Formula  Space group  System  lab value  Method  Remark  Result
monoclinic Pb2Sn2HgSe5  Cm, no. 8  -  -  r²SCAN  -  lowest optical phonon frequency at Γ (imaginary shown as negative) 22.79 cm^-1
orthorhombic ordered Zr0.25Ti1.75N  Imm2, no. 44  -  -  GGA-PBEsol  -  incompressibility 212 GPa
monoclinic Sn4PbSeTe4  Cm, no. 8  -  -  GGA-PBEsol  -  incompressibility 46 GPa
orthorhombic LaBiGa2O6  Imm2, no. 44  -  -  GGA-PBEsol  -  V/N 11.7 A^3/atom
monoclinic Cs2Ti2O5  C2/m, no. 12  -  -  GGA-PBEsol  without LO-TO splitting  maximum zone-center phonon frequency (no LO-TO splitting) 874 cm^-1
CuAgB2S2Se2  C2  -0.8% biaxial strain in the (010) plane  -  HSE06+BSE  -  n_BSE(589 nm) 3.079
orthorhombic Mo2MnVPt4  Cmmm, no. 65  -  -  GGA-PBEsol  -  longitudinal wave velocity of the polycrystalline aggregate 5.450 km/s; aggregate shear-wave velocity VS 3.049 km/s; θD^el 416.3 K
2H-SiC  P6_3mc, no. 186  +2.4% biaxial strain parallel to (11-20)  unstrained SiC (3-layer polytype, F-43m): highest zone-centre phonon 795 cm⁻¹ (Raman)  r2SCAN+D4  without LO-TO splitting  maximum zone-center phonon frequency (no LO-TO splitting) 803 cm^-1
cubic In2MnZnF6  Fm-3m, no. 225  -  -  GGA-PBEsol  -  incompressibility 79 GPa
tetragonal ordered Sn0.5Si0.5S2  I-4, no. 82  -  -  PET-OMAD-S (machine-learned potential)  -  direction-averaged lattice contribution to the thermal conductivity at 300 K 2.853 W/(m·K); κL perpendicular to c at 300 K 2.617 W/(m·K); c-axis lattice thermal conductivity at 300 K 3.326 W/(m·K); orientation-averaged phonon thermal conductivity at 300 K for isotopically pure material 2.888 W/(m·K)
monoclinic Ti2Pd3  C2/m, no. 12  -  -  AM05  doubtful: it includes the strain energy of another functional's geometry  formation energy from the elements -0.59 eV/atom
CrB-type MnB  -  -  MnB (Pnma): volume 8.59 Å³/atom (300 K, diffraction)  PET-OMat-S (machine-learned potential)  -  V/N 8.3 A^3/atom